Computed values

## monoclinic InSe [C2/m]
r2SCAN+D3(BJ) results
bulk modulus: 27 GPa
observed: bulk modulus = 44 GPa (equation-of-state fit)

## orthorhombic ordered Zr0.5Ti1.5Ge [Fmm2]
DFT-PBEsol results
remark: doubtful: it relaxed to a cell whose proportions differ from the given one's by over 8%
bulk modulus: 135 GPa

## MgPt3 [Cmmm]
DFT-HSE06 results
bulk modulus: 206 GPa

## orthorhombic Pt5NiGe3 [Amm2]
PET-OMat-S (machine-learned potential) results
bulk modulus: 166 GPa

## orthorhombic ordered Al0.6Ga0.4P [Imm2]
DFT-r2SCAN results
bulk modulus: 90 GPa

## monoclinic CaSb2F12 [C2]
SevenNet-l3i5+D3(BJ) (machine-learned potential) results
bulk modulus: 14 GPa

## monoclinic IrRh5Al8 [P2/m]
PET-MAD-S 1.6 (machine-learned potential) results
bulk modulus: 159 GPa

## Lu4S5O3 [Cm]
DFT-PBEsol results
bulk modulus: 86 GPa